First-principles data

With DFT-PBEsol, we obtain for Sc3Pd2Cu (P4/mmm, No. 123) a volume of 17.1 A^3/atom.
Calculations on MgCd3Te4 (P-43m) with MACE-MPA-0 (machine-learned potential) yield a volume of 36.3 A^3/atom.
With DFT-PBEsol, we obtain for ordered CdS0.25Se0.75 (P-4m2, No. 115) a volume of 27.2 A^3/atom.
Calculations on LuAlTa2O8 (P2/m, No. 10) with DFT-HSE06 yield a volume of 11.5 A^3/atom.
With DFT-r2SCAN, we obtain for BaIn2 (Imma) a volume of 32.6 A^3/atom.
Calculations on Ca2In3GaTe8 (Pm, No. 6) (under biaxial strain of +1.2% in the (010) plane) with DFT-PBEsol yield a volume of 32.8 A^3/atom.
With DFT-r2SCAN, we obtain for InAl3AsSb3 (Cm, No. 8) a volume of 29.0 A^3/atom.
Calculations on ordered Sn0.375Ge0.625 (Cm, No. 8) (under biaxial strain of +3% in the (001) plane) with MACE-MPA-0 (machine-learned potential) yield a volume of 28.5 A^3/atom.
With TM, we obtain for Sn5Si2C (P3m1, No. 156) (at 4 GPa) a volume of 24.0 A^3/atom.
With DFT-PBEsol, we obtain for Sn3SiO8 (C2/m) a volume of 11.0 A^3/atom.
With DFT-HSE06, we obtain for CsRbWF6 (P3m1, No. 156) a volume of 18.9 A^3/atom.
With DFT (LDA), we obtain for TiNb (Fd-3m, No. 227) a volume of 16.6 A^3/atom.
Calculations on Cd2HgS2Te (Imm2, No. 44) (under biaxial strain of -1.5% in the (010) plane) with DFT-HSE06 yield a volume of 28.1 A^3/atom.
Calculations on indium titanate (In2TiO5) (Cmcm, No. 63) with DFT-PBEsol yield a volume of 13.3 A^3/atom.
Calculations on NaBeAs (P6_3/mmc, No. 194) with DFT-HSE06 yield a volume of 18.7 A^3/atom. Measurements on it find a volume of 18.85 Å³/atom (diffraction).
Calculations on Co7Cu (Fm-3m, No. 225) with DFT-HSE06 yield a volume of 11.9 A^3/atom.
Calculations on YCrF6 (R-3, No. 148) with r²SCAN+rVV10 yield a volume of 16.8 A^3/atom.
With r²SCAN+rVV10, we obtain for CoGa2 (P4/mmm, No. 123) (under biaxial strain of +2% in the (110) plane) a volume of 14.8 A^3/atom.
With BLYP, we obtain for CaZn3O4 (P-4m2, No. 115) a volume of 13.9 A^3/atom.
With DFT-r2SCAN, we obtain for ZnIn2SnN4 (I-4, No. 82) a volume of 14.5 A^3/atom.
With DFT-r2SCAN, we obtain for MnRu2Sn (Fm-3m, No. 225) (remark: not the ground state) a volume of 14.9 A^3/atom.
With PBEsol+D3(BJ), we obtain for Rb2Li2MgZnSe4 (C222, No. 21) a volume of 23.2 A^3/atom.
Calculations on CaRuO4 (I41/a) with r²SCAN+rVV10 yield a volume of 12.7 A^3/atom.
With PET-OMat-S (machine-learned potential), we obtain for CoSn (P2_1/m, No. 11) a volume of 16.5 A^3/atom.
With DFT-r2SCAN, we obtain for β-Bi2Pd a volume of 25.2 A^3/atom. Measurements on it find a volume of 24.46 Å³/atom (diffraction).
With PET-MAD-S 1.6 (machine-learned potential), we obtain for HfPb (Cmcm, No. 63) a volume of 24.4 A^3/atom.
Calculations on H3SBr (R3m, No. 160) (-3% [1-100] uniaxial strain) with r²SCAN+D3(BJ) (remark: doubtful: it relaxed to a cell whose proportions differ from the given one's by over 8%) yield a volume of 15.0 A^3/atom.
Calculations on lanthanum(III) sulfide (La2S3) (C2/m, No. 12) with DFT-r2SCAN yield a volume of 31.6 A^3/atom. When La2S3 (Pnma) is measured, the volume is 25.78 Å³/atom (diffraction).
With optPBE-vdW, we obtain for Ti3N (Cmmm, No. 65) a volume of 13.9 A^3/atom.
Calculations on A15 wolfram (under biaxial strain of +2.4% in the (110) plane) with DFT (LDA) yield a volume of 16.0 A^3/atom. In experiments on unstrained W (Pm-3n), the volume is 16.42 Å³/atom (diffraction).
With DFT (LDA), we obtain for Hf4IrAu (P4/mmm, No. 123) a volume of 18.6 A^3/atom.
Calculations on HgSbP (Cm, No. 8) (-0.8% [010] uniaxial strain) with r²SCAN+D3(BJ) yield a volume of 28.1 A^3/atom.